Sc3AlN4 in C2/m by MACE-MPA-0 (machine-learned potential) => bulk modulus B<sub>0</sub> 220 GPa
W in Im-3m, #229 by LDA => bulk modulus B<sub>0</sub> 338 GPa; vs observed: bulk modulus 308 GPa (bcc, earlier compression experiment)
In<sub>2</sub>NP in P-4m2, #115 by PBEsol => bulk modulus B<sub>0</sub> 91 GPa
ScMg<sub>3</sub> in Pm-3m, #221, in the unit cell of ScIn<sub>3</sub> by PET-OMat-S (machine-learned potential) => bulk modulus B<sub>0</sub> 40 GPa
ordered Ta<sub>0.125</sub>Nb<sub>0.875</sub>C in P2/m, #10 by MACE-MPA-0 (machine-learned potential) => bulk modulus B<sub>0</sub> 341 GPa
zinc-blende LiBr by SevenNet-0 (machine-learned potential) => bulk modulus B<sub>0</sub> 21 GPa; vs observed: LiBr (NaCl structure, Fm-3m): bulk modulus 23.8 GPa (298 K, adiabatic)
LaLuAl<sub>2</sub>O<sub>6</sub> in P-3m1, #164 by PBE => bulk modulus B<sub>0</sub> 160 GPa
Al<sub>4</sub>P<sub>2</sub>AsSb in Pmm2, #25 by GFN1-xTB (tight binding) => bulk modulus B<sub>0</sub> 69 GPa
CoZnO<sub>2</sub> in Cm, #8 by rigid-ion Morse (force field) => bulk modulus B<sub>0</sub> 134 GPa
PrLiOS in P4/nmm, #129 by CHGNet 0.3.0 (machine-learned potential) => bulk modulus B<sub>0</sub> 60 GPa
Fe in Im-3m, #229 by LDA => bulk modulus B<sub>0</sub> 255 GPa; vs observed: bulk modulus 169.8 GPa (293 K, soft)
W<sub>3</sub>MoS<sub>6</sub>Te<sub>2</sub> in Pm, #6 by PET-OMAD-S+D3(BJ) (machine-learned potential) => bulk modulus B<sub>0</sub> 72 GPa
CdSiN2 in R3m by PBE+D3(BJ) => bulk modulus B<sub>0</sub> 146 GPa
RuCoNiSi<sub>6</sub> in P3m1, #156 by MACE-MPA-0 (machine-learned potential) => bulk modulus B<sub>0</sub> 168 GPa
Ga<sub>4</sub>PAs<sub>2</sub>Sb in I-42m, #121 by PBE => bulk modulus B<sub>0</sub> 58 GPa
GaP in Pa-3, #205 by PET-OMat-S (machine-learned potential) => bulk modulus B<sub>0</sub> 71 GPa; vs observed: GaP (F-43m): bulk modulus 88.7 GPa
LaYTi<sub>2</sub>O<sub>6</sub> in P-3m1, #164 by MACE-MPA-0 (machine-learned potential) => bulk modulus B<sub>0</sub> 147 GPa
CdHgSTe in P3m1, #156 by PBEsol => bulk modulus B<sub>0</sub> 48 GPa
NbNiAl2 in I-4m2 by PET-OMat-S (machine-learned potential) => bulk modulus B<sub>0</sub> 135 GPa
Hg<sub>4</sub>SSe<sub>2</sub>Te in Cm, #8 by PET-OMAD-S (machine-learned potential) => bulk modulus B<sub>0</sub> 48 GPa
ScBiGa<sub>2</sub>O<sub>6</sub> in R3, #146 by SevenNet-0+D3(BJ) (machine-learned potential) => bulk modulus B<sub>0</sub> 143 GPa
ordered CdS<sub>0.75</sub>Te<sub>0.25</sub> in Cm, #8 by Stillinger-Weber (force field) => bulk modulus B<sub>0</sub> 56 GPa
cubic CsGeBr<sub>3</sub> by LDA => bulk modulus B<sub>0</sub> 31 GPa
ZrMoSi<sub>2</sub> in Pmm2, #25 by SevenNet-l3i5 (machine-learned potential) (remark: doubtful: it relaxed to a cell whose proportions differ from the given one's by over 8%) => bulk modulus B<sub>0</sub> 134 GPa